Simulation summary

- Pd8Au3 in C2/m, #12: EAM (force field) VRH shear modulus G 40.22 GPa, isotropic Young's modulus in the Voigt–Reuss–Hill (VRH) scheme 112.3 GPa, Poisson's ratio (Voigt–Reuss–Hill average) 0.396, polycrystalline longitudinal sound velocity 4.057 km s⁻¹, vt (polycrystal) 1.682 km s⁻¹, θD from the mean sound velocity 228.2 K
- Y5Pd4In in P4/mmm, Sr substituting for Y (14-fold site), 1 in 20: DFT-PBEsol density of states within about 0.4 eV of the Fermi energy 0.648 states/eV per atom
- CdSe (cadmium(II) selenide) in P42/mnm, #136, (001) slab, 4.3 Å thick: N12 (remark: doubtful: it includes the strain energy of another functional's geometry) surface energy 0.21 J m⁻²
- LaAg8Zn4 in I4/mmm: hybrid DFT (HSE06) density of states within about 0.4 eV of the Fermi energy 0.348 states/eV per atom
- Zr3V2Ge3 in P63/mcm, #193, Zr_i⁰, 32-atom host supercell, chemical potentials taken from the elemental phases: PET-OMat-S (machine-learned potential) formation energy 3.41 eV
- Cs4RbCuO2Se in P4/mmm, #123, F_O, substitution level 1/8: r2SCAN+rVV10 (remark: doubtful) total spin moment ms of the cell 0.926 μ_B
- TaMoSi in Ima2, #46, (010) slab, 9.0 Å thick: r2SCAN+SOC density of states within about 0.2 eV of the Fermi energy 0.874 states/eV per atom
- Sc6TaO12 in R-3, #148: SevenNet-l3i5 (machine-learned potential) bulk modulus 144 GPa
- Mg2Sc2MnS6, (110) film, about 10 Å thick (on the ordered crystal's own axes): hybrid DFT (HSE06) calculated bandgap 2.34 eV
- Ba3Au in R-3m, #166, (11-20) slab, 6.9 Å thick: DFT-PBEsol vacuum work function 2.48 eV
- MgCd2SeTe2 in Cm, neutral Te vacancy (site 2 of 4), 36-atom cell, from the pure elements: r2SCAN+D4 formation energy 3.10 eV
- Ca2IrPdN2 in Pmmm, #47: DFT (LDA) density of states within about 0.4 eV of the Fermi energy 0.435 states/eV per atom
- HfCu4Zn4 in I4/mmm, (100) surface, 8.4 Å film: hybrid DFT (HSE06) (remark: doubtful: it includes the strain energy of another functional's geometry) surface energy 1.41 J m⁻²
- K5AuBi2 in R-3m, #166, Au_Bi⁰, 32-site supercell: B1WC (remark: doubtful: the k-mesh, or the interpolation on it, may be too coarse) calculated maximum gap around the Fermi energy 0.546 eV, calculated E_gap (HOMO-LUMO) 0.546 eV, total spin moment ms of the cell 2 μ_B, largest local spin magnetic moment μ_spin 0.126 μ_B
- AgGaSSe in I212121, #24: hybrid DFT (HSE06) calculated maximum gap around the Fermi energy 1.833 eV, calculated E_gap (HOMO-LUMO) 1.833 eV [expt.: AgGaSSe (alloy, I-42d): band gap 2.33 eV (nanostructure, UV-vis absorption edge extrapolation)]
- AuCu4 in C2/m, neutral Cu vacancy, 30-atom cell: EV93 density of states within about 0.4 eV of the Fermi energy 0.295 states/eV per atom